First-principles data

DFT-PBEsol predicts that Zn₆Se₅Te in P3m1 has a calculated band gap of 0.43 eV.

DFT-PBE predicts that Mg3ZnO4 in R-3m has a formation enthalpy of -2.32 eV per atom.

DFT-PBEsol gives cubic TiBaO₃ in Pm-3m (+2% uniaxial strain along [001]) an atomic volume of 12.8 Å3/atom. When unstrained TiBaO3 (Pm-3m) is measured, the volume is 12.86 Å³/atom (diffraction).

optB88-vdW gives TiO₂-II a calculated direct band gap of 2.675 eV. Experiment gives TiO2 (anatase, I41/amd) a smallest direct gap of 3.5 eV.

AM05 predicts that LiBa2LaTi4O12 in I4/mmm has an effective mass of electrons of 0.55 m0.

PBE0@PBE gives MoW₂O₉ in Cmmm (+2.25% shear strain between [010] and [100]) a calculated direct band gap of 3.155 eV.

DFT-PBE gives CoRuSi₄ in R-3m (at 6 GPa) a relative volume change of -3.198 %.

DFT-PBE predicts that Sc4In2AlN7 in R3m (+1.5% uniaxial strain along [0001]) has an atomic volume of 11.6 Å3/atom.

GW (G₀W₀@PBE) gives rutile SnO₂ a calculated band gap of 2.40 eV. As measured, SnO2 (P42/mnm) has a band gap of 3.6 eV (300 K, optical).

DFT (LDA) gives L10 CuNi (+0.5% uniaxial strain along [110]) an atomic volume of 10.4 Å3/atom.

DFT-PBE gives TaHfC₂ in R3m a ρ of 10.57 g/cc, an average nearest-neighbor distance ⟨dNN⟩ of 2.092 angstrom, a lattice parameter a of 3.492 angstrom, a unit-cell parameter c of 17.12 angstrom and an average Hf-site bond length (4 nearest neighbors) of 2.183 angstrom. As measured, Ta0.5Hf0.5C (alloy, rock salt, Fm-3m) has a density of 13.6 g/cm³ (X-ray diffraction).

DFT-PBE predicts that AuCu7O4 in C2/m has a formation enthalpy of -0.31 eV per atom.

RPBE+D3 predicts that BiIn in Pmmn (-2% biaxial strain in the (001) plane) has a N(EF) of 0.434 states/eV per atom.

DFT-PBE gives Hg4CBr4 in I4/mmm a formation enthalpy of 0.29 eV per atom.

B3LYP predicts that ordered Zr₀.₅Ti₀.₅NI in Pmm2 has a calculated direct band gap of 1.687 eV.

HSE06@PBE predicts that Ge2Si in I-4m2 (+1% biaxial strain in the (001) plane) has a calculated band gap of 0.85 eV.

PBE+D3(BJ) gives ZnSnF6 in Pm (+2% biaxial strain in the (100) plane, other dimensions held) an average nearest-neighbor distance ⟨dNN⟩ of 1.955 angstrom, a shortest center-to-vertex distance in the Sn coordination polyhedron of 1.976 angstrom and a longest Sn bond length in the first coordination shell of 2.120 angstrom.

DFT-PBEsol predicts that ordered La₄N₂S₁.₅Se₁.₅ in Pm (-2.25% biaxial strain in the (001) plane) has an atomic volume of 23.7 Å3/atom.

DFT-PBE predicts that Sn₄Cu in Ccce has a longest Sn bond length in the first coordination shell of 3.335 angstrom.

DFT-PBEsol predicts that CdBaAsF in P4/nmm (+3% uniaxial strain along [001], other dimensions held) (remark: doubtful) has an average high-frequency dielectric constant of 8.667 and a long-wavelength index of refraction (isotropic average) of 2.944.

MS2 gives CaGeSn₂O₆ in P4/mmm (remark: doubtful) a direction-averaged hole mass mh (harmonic mean) of 1.159 m0.

DFT-PBE gives AlNi₂Ag in P3m1 a net magnetic moment μ of 0.10 μB/atom.

SevenNet-l3i5 (machine-learned potential) predicts that HgGeO₃ in R32 has a B0 of 141 GPa.

DFT-PBE predicts that ordered CuTa₀.₅Nb₀.₅S₃ in Pmc2₁ (+1.6% uniaxial strain along [010], other dimensions held) has a direction-averaged hole mass mh (harmonic mean) of 4.027 m0, a strain energy Es of 0.750 meV per atom and a uniaxial stress (+ tensile, − compressive) of 0.871 GPa.

DFT-PBE gives RuNi2Si6 in I4/mmm an atomic volume of 14.0 Å3/atom.

DFT-PBE gives Hg₂Cd₄STe₅ in P3m1 (+2% uniaxial strain along [0001]) a strain energy Es of 2.010 meV per atom and a uniaxial stress (+ tensile, − compressive) of 1.011 GPa.

AM05 predicts that L12 NbCo3 in Pm-3m (remark: without LO-TO splitting) has a maximum zone-center phonon frequency (no LO-TO splitting) of 276 cm⁻¹.

DFT-PBE predicts that Co₃Pd in R-3m (-0.75% biaxial strain in the (0001) plane) has a net magnetic moment μ of 1.34 μB/atom.

PET-OMAD-S (machine-learned potential) predicts that Rh5B4 in P63/mmc (-1.5% uniaxial strain along [11-20]) has an atomic volume of 10.5 Å3/atom. When unstrained Rh5B4 (P63/mmc) is measured, the volume is 10.72 Å³/atom (diffraction).

SevenNet-0 (machine-learned potential) predicts that HfMg₁₄Li in Amm2 has a formation enthalpy of 0.05 eV per atom.

DFT-r2SCAN predicts that Ge₇SeTe₆ in R3 has a formation enthalpy of -0.05 eV per atom.

revPBE+D3(BJ) gives wurtzite BeO a direction-averaged hole mass mh (harmonic mean) of 0.906 m0.